Computed values

We ran GGA-PBE on Zn2CdHgS4 in P-42m and found that its mean atomic volume is 23 A^3/atom.
We ran EAM (force field) on rhombohedral Au1 Ni1 in R-3m and found that its mean atomic volume is 14 A^3/atom.
Measurements on B1 N1 (F-43m) find a volume of 5.91 Å³/atom (diffraction). When hexagonal B1 N1 in P-6m2 is calculated with r2SCAN+rVV10, the mean atomic volume is 9 A^3/atom.
When monoclinic Al1 Mo1 in P2/m is calculated with GGA-PBEsol, the mean atomic volume is 15 A^3/atom.
When monoclinic C5 Hf2 Nb1 Ta1 W1 in Cm is calculated with PET-OMat-S (machine-learned potential), the mean atomic volume is 12 A^3/atom.
When MgCd2Hg2S2Te3 in Cm is calculated with DFT-LDA, the mean atomic volume is 29 A^3/atom.
We ran GFN1-xTB (tight binding) on tetragonal Al1 Ga1 P2 in P-4m2 and found that its mean atomic volume is 22 A^3/atom.
When 3R-MoSSe in R3m is calculated with rVV10, the mean atomic volume is 20 A^3/atom.
We ran PBEsol+U on tetragonal O8 Ti3 Zr1 in P-42m and found that its mean atomic volume is 10 A^3/atom.
As measured, RbBr (Fm-3m) has a volume of 40.65 Å³/atom (diffraction). We ran GGA-PBE on rock-salt RbBr in Fm-3m and found that its mean atomic volume is 43 A^3/atom.
When tetragonal Ge1 Si1 in I-4m2 is calculated with GGA-PBEsol, the mean atomic volume is 21 A^3/atom.
In the lab, O1 Zn1 (P63mc) shows a volume of 11.90 Å³/atom (293 K, diffraction). We ran r²SCAN on O1 Zn1 and found that its mean atomic volume is 12 A^3/atom.
We ran MACE-MPA-0 (machine-learned potential) on orthorhombic As2 Cr1 V1 in Pmc2_1 and found that its mean atomic volume is 15 A^3/atom.
When Ta2NbC3 in P-62m is calculated with GGA-PBEsol, the mean atomic volume is 12 A^3/atom.
When CdHg3STe3 in R3m is calculated with GGA-PBEsol, the mean atomic volume is 32 A^3/atom.
As measured, BeF2 (P6222) has a volume of 12.43 Å³/atom (diffraction). We ran r²SCAN on β-quartz BeF2 and found that its mean atomic volume is 12 A^3/atom.
When cubic Ni1 W3 in Pm-3m is calculated with PET-OMat-S (machine-learned potential), the mean atomic volume is 15 A^3/atom.
Measurements on MgTe (P63mc) find a volume of 33.00 Å³/atom (diffraction). When NiAs-type MgTe is calculated with AM05, the mean atomic volume is 26 A^3/atom.
When rhombohedral C1 N1 Zr3 in R3c is calculated with GGA-PBE, the mean atomic volume is 15 A^3/atom.
We ran GFN1-xTB (tight binding) on cubic C1 Ge3 Si4 in P-43m and found that its mean atomic volume is 19 A^3/atom.
When monoclinic S3 Se1 Sn1 V1 in Cm is calculated with PBE+D3(BJ), the mean atomic volume is 21 A^3/atom.
When monoclinic N3 Nb3 Si2 Zr2 in Cm is calculated with GGA-PBEsol, the mean atomic volume is 14 A^3/atom.
When CaSi2 (P-3m1) is measured, the volume is 22.25 Å³/atom (diffraction). We ran GGA-PBE on EuGe2-type CaSi2 in P-3m1 and found that its mean atomic volume is 22 A^3/atom.
We ran GGA-PBE on orthorhombic Cd2 Hg2 S1 Se2 Te1 in Cmm2 and found that its mean atomic volume is 31 A^3/atom.
When monoclinic Cd1 Hg1 Mg4 S8 Zn2 in Cm is calculated with PET-MAD-S 1.6 (machine-learned potential), the mean atomic volume is 23 A^3/atom.
We ran PET-MAD-S 1.6 (machine-learned potential) on orthorhombic Cd1 Hg2 Mg1 Te4 in Pmm2 and found that its mean atomic volume is 35 A^3/atom.
When Ta3NbO10 in Pm is calculated with GGA-PBE, the mean atomic volume is 18 A^3/atom.
We ran r²SCAN on rhombohedral B3 Ca3 Li1 Mg1 N6 in R-3m and found that its mean atomic volume is 12 A^3/atom.
When TiO2 (P42/mnm) is measured, the volume is 10.40 Å³/atom (diffraction). When rutile TiO2 in P4_2/mnm is calculated with rigid-ion Morse (force field), the mean atomic volume is 10 A^3/atom.
We ran PET-OMat-S (machine-learned potential) on C11b HfPd2 and found that its mean atomic volume is 17 A^3/atom.
We ran r²SCAN on Zn3CdS4 in P-43m and found that its mean atomic volume is 21 A^3/atom.
We ran GGA-PBEsol on orthorhombic Pd1 Pt1 Si2 in Pmn2_1 and found that its mean atomic volume is 15 A^3/atom.